Computed values

Formula, Space group, System, Functional, Remark, Result, experiment
rocksalt AgCl, -, -3% biaxial strain in the (110) plane, PBE+D3(BJ), -, volume 20.8 Å³ per atom, unstrained AgCl (Fm-3m): volume = 21.33 Å³/atom (diffraction)
Sr2TiRuO6, "P4/mmm, no. 123", +1.6% biaxial strain in the (001) plane, PET-OMat-S (machine-learned potential), -, "energy relative to the unstrained cell 6.061 meV/atom; mean in-plane stress, positive in tension 4.771 GPa", -
Sc2CaS4, Fd-3m, -, PET-OMAD-S+D3(BJ) (machine-learned potential), without LO-TO splitting, highest zone-center phonon frequency 359 cm⁻¹, -
LiZr2NiIn, "Cmmm, no. 65", -, PET-OMat-S (machine-learned potential), -, formation energy -0.21 eV per atom, -
W3Pt, "Pm-3m, no. 221", -, WC, -, density of states within about 0.2 eV of the Fermi level 0.771 states/eV per atom; mean Fermi velocity 6.086 10⁵ m/s, -
ZnO, F-43m, -1.5% uniaxial strain along [111], DFT-PBEsol, -, lattice constant a 4.550 Å; density 5.739 g/cm³; mean distance to the nearest neighbour 1.969 Å; shortest distance from Zn to its first shell of neighbours 1.969 Å; longest distance from Zn to its first shell of neighbours 1.971 Å; mean transverse strain 0.465 %, "unstrained ZnO (phase not stated): density = 5606 kg/m³ (hexagonal); unstrained ZnO (zinc blende, F-43m): a = 4.463 Å"
SrAl2Ge2, P-3m1, -, PW91, -, volume 23.5 Å³ per atom, -
In2PN, "P-4m2, no. 115", -, revPBE, -, formation energy 0.14 eV per atom, -
CaNdZnTaO6, F-43m, -, SevenNet-l3i5 (machine-learned potential), -, formation energy -2.62 eV per atom, -
CoPd2Ni, Pmm2, -, EAM (force field), -, bulk modulus 174 GPa, -
ZnGeN2, "P3m1, no. 156", -, PBE+D3(BJ), doubtful: it includes the strain energy of another functional's geometry, formation energy -0.04 eV per atom, -
CoNi4Cu5, P-6m2, +1.5% biaxial strain in the (0001) plane, DFT-PBEsol, -, strain normal to the (0001) plane -0.949 %, -
Nb3MoO8, "Cmmm, no. 65", -1% biaxial strain in the (100) plane, WC, -, net magnetic moment 0.18 μB per atom, -
MgZn3O4, P3m1, -1.6% biaxial strain in the (0001) plane, PBEsol+D3, -, mean electron effective mass 0.21 electron masses, -
SiP2O7, P63/m, +1.5% biaxial strain in the (0001) plane, HSE06@PBE, -, computed band gap 8.00 eV, -
Mg4Sn2SiGeN8, "P1, no. 1", -, DFT-PBEsol, -, lattice constant a 5.545 Å; lattice constant b 5.565 Å; lattice constant c 6.747 Å; density 4.532 g/cm³; mean distance to the nearest neighbour 1.925 Å, -